Simulation summary

Compound & Symmetry & System & Theory & Remark & Calculated band gap [eV] & experiment \\
\hline
Ga2S3 & P61 & at 2 GPa & LDA & - & 1.92 & Ga2S3 (Cc) at ambient pressure: band gap = 3.2 eV \\
TiSiC2 & R3m & - & PBE & - & 1.27 & - \\
V2TaMoS8 & P-6m2 & under biaxial strain of +2.25% in the (0001) plane, other dimensions fixed & PBEsol & - & 0.00 & - \\
ordered Ga0.75Al0.25Sb & Amm2 & - & mBJ & - & 1.07 & - \\
InS & - & free-standing 2D crystal, -1.5% in-plane uniaxial strain perpendicular to the shortest lattice vector & HSE06@PBE & - & 2.50 & - \\
BaHfSi3O9 & P-6c2 & under biaxial strain of +1.6% in the (0001) plane, other dimensions fixed & r2SCAN & - & 5.09 & - \\
Pb2AsVO6 & Amm2 & - & SCAN & - & 1.33 & - \\
Ca2AsCl & P3m1 & biaxially strained by +1.5% in the (0001) plane & GW (G0W0 from PBE) & - & 2.65 & - \\
TiRu & P-6m2 & - & revPBE & - & 0.00 & TiRu (B2, Pm-3m): band gap = 0 eV (a metal, no gap) \\
HfSiC2 & Cm & - & LDA & - & 0.62 & - \\
ordered Cd0.25Zn0.75S & P-43m & - & PBE & - & 1.86 & Cd0.25Zn0.75S (alloy, P63mc): band gap = 3.2 eV (film, optical absorption) \\
PtPdSi2 & Pmn21 & -1% biaxial strain in the (010) plane & TPSS & - & 0.00 & - \\
VSTe & P-3m1 & - & LDA & - & 0.00 & - \\
LiTaO3 & C2/c & -2% biaxial strain in the (100) plane & PBE & - & 4.11 & unstrained LiTaO3 (near-stoichiometric ferroelectric LiTaO3, R3c): optical gap = 4.7 eV (UV-visible-NIR absorption) \\
In2GeSiO7 & Cm & - & HSE06@PBE & - & 4.24 & - \\
ordered Si0.25Ge0.75O2 & C2 & -2% uniaxial deformation along [010] & HSE06 & - & 5.80 & - \\
CdZnSSe & R3m & +1% biaxial strain in the (0001) plane, other dimensions held & HSE06@PBE & - & 1.51 & Cd0.5Zn0.5S0.5Se0.5 (wurtzite, P63mc): band gap = 2.45 eV (film, 300 K, optical transmission) \\
Ge2Sb2SeTe4 & Cm & - & r2SCAN & doubtful: the gap is so narrow that the bands may be crossed or inverted & 0.06 & Ge2Sb2SeTe4 (alloy, R-3m): band gap = 0.59 eV (film, FTIR reflectance and ellipsometry) \\
wurtzite ZnO & P63mc & - & GW (G0W0 from PBE) & - & 2.14 & band gap = 3.4 eV (0 K) \\
Ba2HfO4 & I4/mmm & - & HSE06@PBE & - & 4.97 & - \\
Sc3BPb & Pm-3m & +1.5% shear strain between [110] and [001] & PBE & - & 0.00 & - \\
BiNbN2Cl2 & Cmmm & - & RPBE & - & 0.00 & - \\
WMo3Te8 & Imm2 & -0.75% uniaxial strain along [001] & LDA & - & 0.74 & - \\
GaSbAs2 & R3m & on the lattice of GaAlAs2 & PBE & - & 0.00 & - \\